ordered Zr0.25Ti0.75Si0.75Ge0.25 in #6 was studied in DFT (PBEsol), where its mean atomic volume equals 15.5 Å^3/atom.
Within DFT (PBE), ordered Ge0.5Si0.5O2 in #5 (-3% uniaxial strain along [001]) is found to have a mean atomic volume of 15.6 Å^3/atom.
Within DFT (PBEsol), SiO2 in #141 (+4.5% biaxial strain in the (100) plane) is found to have a mean atomic volume of 9.2 Å^3/atom. Measurements on unstrained SiO2 (P3221) find a volume of 13.03 Å³/atom (diffraction).
MoAl2 in #139 was studied in DFT (PBEsol), where its mean atomic volume equals 15.1 Å^3/atom.
In4NPSb2 in #160 (at 1 GPa) was studied in DFT (PBE), where its mean atomic volume equals 28.1 Å^3/atom.
Within DFT (PBE), GaAlAs2 in P3m1 is found to have a mean atomic volume of 23.9 Å^3/atom.
KCo2Zn9 in #191 was studied in MACE-MPA-0 (machine-learned potential), where its mean atomic volume equals 18.1 Å^3/atom.
LuRh3B2 in #191 was studied in DFT (r2SCAN), where its mean atomic volume equals 12.9 Å^3/atom.
Within GFN1-xTB (tight binding), W4S5Se3 in Pm (remark: doubtful: it relaxed to a cell whose proportions differ from the given one's by over 8%) is found to have a mean atomic volume of 17.7 Å^3/atom.
K2PtC2 in #164 was studied in PET-MAD-S 1.6 (machine-learned potential), where its mean atomic volume equals 23.5 Å^3/atom.
Nb2O5 in #59 (+1.5% biaxial strain in the (010) plane) was studied in DFT (LDA), where its mean atomic volume equals 13.8 Å^3/atom. When unstrained Nb2O5 (C2/c) is measured, the volume is 11.91 Å³/atom (diffraction).
delta′-Ti2N (+1.5% biaxial strain in the (001) plane) was studied in DFT (PBEsol), where its mean atomic volume equals 12.6 Å^3/atom. When unstrained Ti2N (I41/amd) is measured, the volume is 12.58 Å³/atom (diffraction).